Computed values

When monoclinic Mg₂LuSbO₆ (C2/m) is calculated with PBE0, the calculated minimum direct band gap is 5.018 eV and the median optical excitation energy is 12.04 eV.

We ran HSE on CaCoS2O8 (C2/m) (-1% uniaxial strain along [100]) and found that its calculated band-gap energy is 4.98 eV.

We ran GGA-PBEsol on EuTaS4 (C2/c) and found that its density ρ is 5.910 g cm⁻³, its nearest-neighbor distance averaged over all atoms is 2.451 Å, its a is 7.770 Å, its lattice parameter b is 13.42 Å, its lattice constant c is 6.023 Å and its lattice angle β of the conventional cell is 124.4 deg.

When CoIr3Ge2 (P-6m2) (at 2 GPa) is calculated with GGA-PBEsol, the atomic volume is 13.5 Å3/atom.

We ran PET-MAD-S 1.6 (machine-learned potential) on trigonal TaSiC₂ (P3m1) and found that its lowest optical phonon frequency at Γ (imaginary shown as negative) is 36.02 cm-1.

When trigonal W₂VS₅Te (P3m1) is calculated with LDA (remark: doubtful: it includes the strain energy of another functional's geometry), the ΔHf is -0.83 eV atom⁻¹.

When triclinic FeTeCl₇ (P1) (at 4 gigapascals) is calculated with r2SCAN+D3(BJ), the magnetization M is 0.56 Bohr magnetons per atom.

When Ca4SnGeSe6 (C2/m) is calculated with revTPSS, the directional harmonic mean hole mass ⟨1/mh*⟩⁻¹ is 0.374 m₀.

When monoclinic C₅H₁₃O₃P (P2₁/c) (at 1 gigapascals) is calculated with r2SCAN+D3(BJ), the maximum first-shell bond length around hydrogen is 1.093 Å and the volume change is -6.136 %.

When trigonal ordered Sn₁.₅Si₁.₅Pb (P3m1) (at 1 gigapascals) is calculated with r²SCAN, the volume change is -1.923 %.

We ran PBEsol+D3(BJ) on trigonal Ca₂Al₂S₅ (P-3m1) and found that its me* is 0.29 m₀.

We ran CAM-B3LYP on orthorhombic Cd₄Hg₂SeSTe₄ (C222) ((001) plane strained biaxially by +1%, remaining dimensions unchanged) and found that its calculated minimum direct band gap is 3.070 eV.

We ran SevenNet-l3i5 (machine-learned potential) on cubic TaNi₅ (F-43m) and found that its atomic volume is 11.8 Å3/atom.

We ran HSE on RbPrCdSe3 (Cmcm) and found that its magnetization M is 0.33 Bohr magnetons per atom.

We ran SevenNet-0 (machine-learned potential) on Ga4Al3Sb3As4 (Imm2) (remark: without LO-TO splitting) and found that its highest optical phonon frequency at Γ is 313 cm-1.

We ran HSE on cubic ScIr₂Al (Fm-3m) (with the lattice vectors of ScIr₂Cd) and found that its DOS near EF (about ±0.2 eV) is 0.057 states/eV per atom.

When tetragonal CaAuGa₆ (P4/mmm) (at 15 gigapascals) is calculated with GGA-PBEsol, the calculated band-gap energy is 0.00 eV.

When BN (zincblende, F-43m) is measured, the density is 3.49 g/cm³ (ceramic, sintered compact). We ran r²SCAN on rhombohedral boron nitride (BN) (R3m) and found that its density ρ is 3.491 g cm⁻³, its nearest-neighbor distance averaged over all atoms is 1.563 Å, its a is 2.551 Å, its lattice constant c is 31.41 Å and its mean bond length between the B site and its 4 nearest neighbours is 1.565 Å.

When monoclinic FeCoPd₄Ni₅ (Cm) ((001) in-plane biaxial strain of +1.5%) is calculated with HSE, the DOS near EF (about ±0.4 eV) is 0.312 states/eV per atom, the spin polarization near EF is -32.59 % and the maximum atom-resolved spin moment is 3.554 μ_B.

In experiments on SrTe (Fm-3m) at ambient pressure, the smallest direct gap is 3.6 eV (optical spectroscopy). We ran M06-SX on CsCl-type strontium telluride (at 3 gigapascals) and found that its calculated band-gap energy is 0.95 eV.

When tetragonal NiCoSi (P4/nmm) (with the lattice vectors of RuCoSi) is calculated with GGA-PBEsol, the magnetization M is 0.13 Bohr magnetons per atom.

We ran PET-OMAD-S (machine-learned potential) on tetragonal Sr₂Pt₃LiAs₄ (P-4m2) and found that its bulk elastic modulus is 95 GPa.

Measurements on unstrained UMn2Ge2 (I4/mmm) find a volume of 17.12 Å³/atom (diffraction). We ran HISS on tetragonal UMn₂Ge₂ (I4/mmm) ((001) in-plane biaxial strain of +2.4%) (remark: doubtful) and found that its atomic volume is 20.5 Å3/atom.

When PdIn (Pm-3m) is measured, the formation enthalpy is -122.8 kJ/mol (powder, 320 K, liquid-tin solution calorimetry). When hexagonal PdIn (P6/mmm) is calculated with r²SCAN, the ΔHf is -0.56 eV atom⁻¹.